crystal & symmetry & case & functional & remark & top zone-centre optical mode [cm⁻¹] & measured \\
\hline
S3 Se1 Sn2 & P3m1, #156 & under 4 GPa & PBE+D3(BJ) & without LO-TO splitting & 347 & - \\
Zr2MoRu3Si3 & Amm2 & - & PET-OMat-S (machine-learned potential) & without LO-TO splitting & 413 & - \\
Cd1 Mg1 Se1 Te1 & Pmm2, #25 & in the unit cell of MgZnSeTe & PET-OMat-S (machine-learned potential) & without LO-TO splitting & 310 & - \\
Pt2 S3 Se1 & P3m1, #156 & - & rVV10 & without LO-TO splitting & 314 & - \\
TiO2(B) & C2/m & at 4 GPa & GFN1-xTB (tight binding) & without LO-TO splitting & 775 & TiO2 (C2/m): highest zone-centre phonon 857 cm⁻¹ (nanostructure, Raman spectroscopy) \\
Al2 Co3 Cu3 & R$\bar{3}$m, #166 & - & PET-OMat-S (machine-learned potential) & without LO-TO splitting & 320 & - \\
Al2 As3 In1 & P3m1, #156 & +2.4% strain applied along the [0001] axis & DFT (r2SCAN) & without LO-TO splitting & 361 & - \\
lead zirconate titanate 50/50 & I4mm, #107 & +1.5% (001) biaxial strain, out-of-plane dimension fixed & DFT-PBEsol & without LO-TO splitting & 776 & - \\
Mn2 S1 Se1 & R$\bar{3}$m, #166 & biaxially strained by +3% in the (0001) plane & DFT-PBEsol & without LO-TO splitting & 239 & - \\
O9 Pb3 Ti2 Zr1 & P4/mmm, #123 & - & MACE-MPA-0 (machine-learned potential) & without LO-TO splitting & 767 & - \\
strontium zinc tungstate & Fm$\bar{3}$m, #225 & under 4 GPa & DFT-PBE & without LO-TO splitting & 859 & Sr2ZnWO6 (P21/c) at ambient pressure: highest zone-centre phonon 855 cm⁻¹ (powder, Raman) \\
Cd3 Se2 Te1 & Cmc2$_{1}$, #36 & -3.6% [100] uniaxial strain, lateral dimensions fixed & DFT (r2SCAN) & without LO-TO splitting & 196 & - \\
aluminium oxide & R3m, #160 & +2.4% strain applied along the [0001] axis & DFT-PBEsol & without LO-TO splitting & 871 & unstrained Al2O3 (corundum, R-3c): highest zone-centre phonon 751 cm⁻¹ (ceramic, Raman backscattering) \\
BiTeCl & P63mc & - & rVV10 & without LO-TO splitting & 186 & - \\
1T-PtS2 & P-3m1 & on the lattice of PtSe2 & DFT (LDA) & without LO-TO splitting & 303 & PtS2 (P-3m1): highest zone-centre phonon 343 cm⁻¹ (film, Raman) \\
NaCl-type indium monophosphide & - & - & DFT (r2SCAN) & without LO-TO splitting & 155 & InP (F-43m): highest zone-centre phonon 304 cm⁻¹ (at room temperature, by Raman scattering, on a single crystal) \\
Mo1 Se4 Zr1 & P$\bar{6}$m2, #187 & biaxially strained by +2% in the (0001) plane & DFT (LDA) & without LO-TO splitting & 296 & - \\
dimagnesium silicide & Fm$\bar{3}$m, #225 & - & DFT (r2SCAN) & without LO-TO splitting & 286 & highest zone-centre phonon 266.9 cm⁻¹ (300 K, infrared-active TO mode) \\
In2ScAlN4 & Pm & - & DFT-PBEsol & without LO-TO splitting & 648 & - \\
Hg2 S1 Se1 & P$\bar{4}$m2, #115 & biaxially strained by +0.5% in the (001) plane & MACE-MPA-0 (machine-learned potential) & without LO-TO splitting & 200 & - \\
Mo2 S1 Se3 & - & atomically thin sheet & CHGNet 0.3.0 (machine-learned potential) & without LO-TO splitting & 361 & - \\
B3 In1 N6 Sc2 & Amm2, #38 & - & PET-MAD-S 1.6 (machine-learned potential) & without LO-TO splitting & 1404 & - \\
Pb2HfZrO6 & P4/mmm & - & MACE-MPA-0 (machine-learned potential) & without LO-TO splitting & 740 & - \\
YSc6InN8 & C2/m & - & PET-OMat-S (machine-learned potential) & without LO-TO splitting & 616 & - \\
Ge1 Si1 & Pmna, #53 & biaxially strained by -2% in the (001) plane & DFT-PBEsol & without LO-TO splitting & 504 & Si0.5Ge0.5 (diamond-type random alloy, Fd-3m): highest zone-centre phonon 490 cm⁻¹ (film, 300 K, Raman scattering) \\
In4 P1 Sb3 & P$\bar{4}$m2, #115 & - & DFT-PBEsol & without LO-TO splitting & 271 & - \\
Ge1 O3 Sn1 & Amm2, #38 & - & DFT-PBE & without LO-TO splitting & 667 & - \\
Se8 Sn3 Zr1 & P$\bar{3}$m1, #164 & - & MACE-MPA-0+D3(BJ) (machine-learned potential) & without LO-TO splitting & 228 & - \\
Al2 O2 Se1 & I4/mmm, #139 & - & SevenNet-0 (machine-learned potential) & without LO-TO splitting & 711 & - \\
As3 In4 Sb1 & P$\bar{4}$3m, #215 & biaxially strained by +3% in the (001) plane & RPBE & without LO-TO splitting & 185 & - \\
Pt1 Si1 Zr1 & Pnma, #62 & applied [001]–[010] shear of +1.8% & MACE-MPA-0 (machine-learned potential) & without LO-TO splitting & 339 & - \\
N2 Sb1 Th2 & I4/mmm, #139 & - & CHGNet 0.3.0 (machine-learned potential) & without LO-TO splitting & 471 & - \\